| Compound | Symmetry | Case | Theory | Remark | Result | experimental value |
|---|---|---|---|---|---|---|
| Fe2Cr3O12 | P21/c | on the lattice of Fe2Se3O12 | PBEsol | - | frequency of the lowest Γ-point optical mode (negative values denote imaginary frequencies) 55.81 cm⁻¹ | - |
| monoclinic Li2NiPbO4 | P2/m | - | r²SCAN | - | magnetic moment per atom 0.25 μ_B/atom | - |
| orthorhombic RePd5 | Cmmm | +2.4% equibiaxial strain in (001) | PET-OMat-S (machine-learned potential) | - | strain energy 11.69 meV/atom; average in-plane stress (tensile positive) 4.908 GPa | - |
| monoclinic Cu2ZnGeSe4 | C2 | - | PET-MAD-S 1.6 (machine-learned potential) | - | V/N 21.8 Å³ per atom | Cu2ZnGeSe4 (I-42m): volume = 21.73 Å³/atom (diffraction) |
| CdZn4S2Se3 | Imm2 | - | PBEsol | - | aggregate shear-wave velocity V_S 2.301 km s⁻¹; elastic Debye temperature θ_D 273.4 K | - |
| trigonal Al6Se5S | P3m1 | P = 1 GPa | r2SCAN+D3(BJ) | - | V/N 23.5 Å³ per atom | - |
| cubic SnHg3S4 | P-43m | - | HSE06 | - | calculated lowest direct bandgap 1.633 eV; hole effective mass (harmonic mean over directions) 0.916 m_e | - |
| Rh4NiPtZn6 | I4/mmm | - | PBEsol | - | electronic density of states near the Fermi level (within about 0.4 eV) 0.608 states/eV per atom | - |
| rhombohedral Ge2AlTaO6 | R-3 | R-3 ordering, 100% unlike pairs | GAM | doubtful: it includes the strain energy of another functional's geometry | formation energy from the elements -1.84 eV/atom | - |
| orthorhombic InGa3PBi3 | Pmm2 | - | r²SCAN | - | formation energy from the elements -0.07 eV/atom | - |
| triclinic C7H16F3NO3S | P-1 | P = 0.5 GPa | r2SCAN+D3(BJ) | - | calculated lowest direct bandgap 6.888 eV | - |
| RuNiPtAl | F-43m | - | PBEsol | - | calculated VBM–CBM gap 0.00 eV | - |
| rhombohedral BC2V6 | R-3 | -0.5% equibiaxial strain in (0001) | PBEsol+DMFT | - | largest local d moment surviving at long times in the paramagnet 0.136 Bohr magnetons; maximum short-time (τ = 0) d-shell moment 1.771 Bohr magnetons; quasiparticle mass enhancement 1.183 | - |
| cubic HfTa | Pm-3m | - | PBEsol | without LO-TO splitting | highest Γ-point phonon frequency 143 cm⁻¹ | - |
| MgSnPBi | I212121 | - | PBEsol | - | V/N 29.9 Å³ per atom | - |
| IrTi4Al5 | P4/mmm | - | r2SCAN+SOC | - | electronic density of states near the Fermi level (within about 0.2 eV) 0.744 states/eV per atom | - |
| tetragonal HfNi4Zn2Ge | P4/mmm | - | HSE06 | - | formation energy from the elements -0.32 eV/atom | - |
| tetragonal MgSnS2 | P4/nmm | lattice fixed to that of MgSnSe2 | SOGGA | doubtful | E_onset (α = 10 μm⁻¹) 1.210 eV; Im(ñ) at 589 nm 1.029 | - |
| AgBaOH | P4/nmm | - | MACE-MPA-0 (machine-learned potential) | - | formation energy from the elements -1.17 eV/atom | - |
| hexagonal La2Pt8NiPd | P6/mmm | - | r²SCAN | - | unit cell dimension a 5.393 Å; c lattice constant 17.30 Å; density ρ 15.27 g/cm3; mean nearest-neighbour distance 2.713 Å; shortest Pd–neighbor distance in the first coordination shell 2.711 Å; longest Pd bond length in the first coordination shell 2.711 Å | - |
| Y3Tl | Pm-3m | +1.5% biaxial strain in the (111) plane, other dimensions held | HSE06 | without LO-TO splitting | highest Γ-point phonon frequency 163 cm⁻¹ | - |
| cubic NiGe2 | Fm-3m | - | LDA (VWN) | - | electronic density of states near the Fermi level (within about 0.2 eV) 0.367 states/eV per atom; average v_F 8.023 10⁵ m/s | - |
| triclinic C4N5S3 | P-1 | -1% uniaxial deformation along [010] | HSE06+D3(BJ) | - | calculated VBM–CBM gap 0.00 eV | - |
| Mg4La2AuAg | Amm2 | +2.4% biaxial strain in the (010) plane | r²SCAN | - | longest Ag bond length in the first coordination shell 3.254 Å; ε_zz (z normal to the (010) plane) -2.998 % | - |
| CrPt6Al | P4/mmm | - | PBEsol | - | electronic density of states near the Fermi level (within about 0.2 eV) 1.096 states/eV per atom; spin polarization ratio near the Fermi energy 47.33 %; largest atomic spin magnetic moment 2.574 Bohr magnetons; MAE per atom (> 0 for easy axis) -0.055 meV/atom; MAE per unit volume (positive for easy-axis anisotropy) -0.613 MJ/m³; m_L (most magnetic element) 0.131 Bohr magnetons | - |
| AuCuBi2O2S2 | P-4m2 | - | revTPSS | - | median photon energy of the optical transitions 3.841 eV | - |
| tetragonal TaWB | P4/mbm | - | PBEsol | - | B_0 297 GPa | - |
| Hg2ZnTe3 | Immm | - | PBEsol | - | electronic density of states near the Fermi level (within about 0.2 eV) 0.524 states/eV per atom | - |
| triclinic C6H10N22O4 | P-1 | P = 1.5 GPa | TASK | - | calculated lowest direct bandgap 3.281 eV | - |
| monoclinic LiCrS2 | C2/m | - | HSE06 | - | largest atomic spin magnetic moment 2.971 Bohr magnetons | LiCrS2 (phase not stated): ordered moment = 2.26 μB (for Cr, 4.2 K) |
| Sr2LuAsO6 | C2/m | on the lattice of Sr2LuSbO6 | PBEsol | - | elastic Debye temperature θ_D 422.8 K | - |
| orthorhombic SrInGaO4 | Imma | lattice fixed to that of BaInGaO4 | r²SCAN | doubtful | hole effective mass (harmonic mean over directions) 3.136 m_e | - |